compound, space group, case, experimental value, method, remark, result
CdPbSeTe, R3m, -, -, DFT (LDA), -, harmonic average of the effective mass of holes over crystal directions 0.727 m0
AlGa2LuS6, R3, -, -, DFT-PBE, -, harmonic average of the effective mass of holes over crystal directions 1.192 m0
SnPtS4, P-3m1, +0.75% biaxial strain in the (0001) plane, -, rVV10, -, harmonic average of the effective mass of holes over crystal directions 1.150 m0
Zr2YKO6, P4/mmm, in the KLaZr2O6 lattice, -, SCAN, doubtful, harmonic average of the effective mass of holes over crystal directions 1.362 m0
BaSrTi2O6, P4/mmm, -1.5% biaxial strain in the (001) plane, -, DFT-PBEsol, doubtful, harmonic average of the effective mass of holes over crystal directions 1.127 m0
ZnCd2CaO4, P1, -, -, DFT-PBEsol, doubtful, harmonic average of the effective mass of holes over crystal directions 0.530 m0
BaPbSn2O6, Amm2, -1% biaxial strain in the (001) plane, -, PBE+D3(BJ), doubtful, harmonic average of the effective mass of holes over crystal directions 1.403 m0
TiInScSiO7, P1, in the ScInGeSiO7 lattice, -, DFT (LDA), -, harmonic average of the effective mass of holes over crystal directions 1.678 m0
ZnSnO3, R32, -, -, PBEsol+D3, -, harmonic average of the effective mass of holes over crystal directions 1.613 m0
AsAl2BN4, Cm, -, -, DFT-PBEsol, -, harmonic average of the effective mass of holes over crystal directions 0.982 m0
Ge3N4, P31c, under uniaxial strain of -2.25% in the [1-100] direction, -, DFT-PBEsol, doubtful, harmonic average of the effective mass of holes over crystal directions 1.380 m0; strain energy E_s 4.734 meV per atom
Ti2N2S, Cmc21, -, -, DFT-PBEsol, doubtful, harmonic average of the effective mass of holes over crystal directions 1.516 m0
GeSiO4, I41/amd, -, -, WC, -, harmonic average of the effective mass of holes over crystal directions 1.562 m0
LaTeCl, P4/nmm, under uniaxial strain of -1.2% in the [110] direction, -, DFT (r2SCAN), -, harmonic average of the effective mass of holes over crystal directions 0.815 m0; strain energy E_s 1.330 meV per atom; uniaxial tensile stress (negative in compression) -1.195 GPa
ZrHf3O8, Pmm2, ε_biax = +1.6% in the (100) plane, -, DFT-PBE, doubtful, harmonic average of the effective mass of holes over crystal directions 1.206 m0
alpha-SnSe, -, under uniaxial strain of +1.5% in the [010] direction, "unstrained SnSe (orthorhombic Pnma (layered, black-phosphorus-like)): hole mass = 0.2 m_e (Shubnikov-de Haas oscillations)", LDA (VWN), doubtful, harmonic average of the effective mass of holes over crystal directions 0.245 m0